Computed values

Pt2Te3 in C2/m, gallium substituting for platinum (GaPt) (next to 3 Pt and 3 Te), 1 in 12 by r²SCAN => lattice constant a 6.982 Å, lattice constant b 4.030 Å, lattice constant c 17.95 Å, mean distance from the doped site to its 6 nearest neighbours 2.727 Å, change in volume per atom 0.726 %
TiInNi2O6 in R3 by WC (remark: doubtful: it includes the strain energy of another functional's geometry) => formation energy -1.7 eV/atom
AuMn2N(11-20) surface in R-3m, 8.6 Å film by HSE (remark: doubtful) => work function 4.1 eV
B2 FK by PET-MAD-S 1.6 (machine-learned potential) => formation energy -2.9 eV/atom; vs expt.: FK (Fm-3m): formation enthalpy = -568.6 kJ/mol (298 K)
K3Po2Se2Ta in Fmm2, iodine substituting for polonium (IPo), 1 in 8 by r²SCAN+D3(BJ) => net spin moment of the cell 1 μB, largest spin moment on one atom 0.547 μB
IrMoRuW in Pmmm, neutral missing iridium atom (VIr), 32-atom cell, from the pure elements by MACE-MPA-0 (machine-learned potential) => formation energy 3.8 eV
AlBi2LaO6 in R3, strontium substituting for lanthanum (SrLa), 1 in 4 by HSE (remark: doubtful: this method may have relaxed the cell to another structure than the given one) => theoretical widest gap near the Fermi level 2.296 eV, theoretical gap between filled and empty levels 1.202 eV
Ti4Rh4AsP3 in P-43m by GGA-PBEsol => shear modulus (Hill average) 63.49 GPa, Young's modulus (Hill average) 170.9 GPa, highest zone-centre vibration of the computed cell 346.0 cm⁻¹, energy of mixing from TiRhAs and TiRhP in the F-43m structure 4.051 meV/atom, Poisson's ratio (Hill average) 0.346, longitudinal speed of sound in a polycrystal 6.287 km/s
Mg3Ga in Pmmn, neutral Mg vacancy (site 1 of 2), 32-atom cell, Ga-rich by GGA-PBEsol (remark: doubtful: the cell, or its vacuum, may be too small for this result) => formation energy 0.1 eV
EuGe2-type BaSi2, neutral missing barium atom (VBa), 27-atom cell by GGA-PBEsol => density of states within about 0.4 eV of the Fermi level 0.417 states/eV per atom
Cd3PbS4 in Pm, arsenic substituting for sulfur (AsS) (next to 3 Cd), 1 in 16 by HISS => theoretical gap between filled and empty levels 0.950 eV, net spin moment of the cell 1 μB, largest spin moment on one atom 0.297 μB
Al2LaO6Y in Imm2 by HSE06@PBE => theoretical band gap 6.0 eV
scheelite-type BaWO4 in I41/a by RS-DDH => theoretical widest gap near the Fermi level 7.347 eV, theoretical gap between filled and empty levels 7.347 eV
hcp Co by GGA-PBEsol => lattice constant a 2.452 Å, lattice constant c 3.961 Å, density 9.489 g/cm³, mean distance to the nearest neighbour 2.435 Å, mean distance from Co to its 12 nearest neighbours 2.443 Å; vs expt.: a = 2.51, c = 4.068 Å (hcp, 298 K), density = 8.9 g/cm³ (α, hcp, 293 K)
GaN5Sc2Y2 in R3m, phosphorus substituting for nitrogen (PN) (next to 3 Ga and 3 Y), 1 in 15 by r²SCAN => lattice constant a 3.356 Å, lattice constant c 40.26 Å, mean distance from the doped site to its 6 nearest neighbours 2.614 Å, change in volume per atom 5.856 %
Mg2O4Si in Fd-3m, copper substituting for silicon (CuSi), 1 in 8 by r²SCAN => lattice constant a 8.096 Å, mean distance from the doped site to its 4 nearest neighbours 1.832 Å, change in volume per atom 1.298 %
AlSiY in P-62m by PET-MAD-S 1.6 (machine-learned potential) => volume 20 Å³/atom; vs expt.: AlSiY (Cmcm): volume = 19.57 Å³/atom (diffraction)
Cd2MgSTe2 in Cm by PBEsol+D3(BJ) (remark: doubtful: it includes the strain energy of another functional's geometry) => formation energy -0.5 eV/atom
C2SiTi3 MAX phase, palladium substituting for silicon (PdSi), 1 in 8 by r²SCAN+rVV10 => substitution energy 0.8 eV
Al2Co3Hf in P-3m1, iridium substituting for cobalt (IrCo) (next to 4 Al and 4 Hf), 1 in 18 by GGA-PBEsol => density of states within about 0.4 eV of the Fermi level 0.535 states/eV per atom, spin polarisation near the Fermi level 24.43 %, net spin moment of the cell 5.832 μB, largest spin moment on one atom 0.480 μB
AlF6La in Fm-3m by GGA-PBEsol => lattice constant a 8.258 Å, density 3.301 g/cm³, mean distance to the nearest neighbour 1.877 Å, mean distance from La to its 6 nearest neighbours 2.314 Å
Au5Ca4Si3 in Cm, neutral missing silicon atom (VSi) (site 1 of 3), 36-atom cell by r²SCAN => mean outward shift of the defect site's first shell of neighbours 0.198 Å, largest shift of a host atom 0.315 Å
Co4FeNi(11-20) surface in P3m1, 7.4 Å film by r²SCAN => shortest distance between two atoms 2.355 Å
Al5InN3P3 in P3m1, neutral missing phosphorus atom (VP) (next to 1 Al and 3 In), 48-atom cell, from the pure elements by LDA (remark: doubtful: it includes the strain energy of another functional's geometry) => formation energy -0.5 eV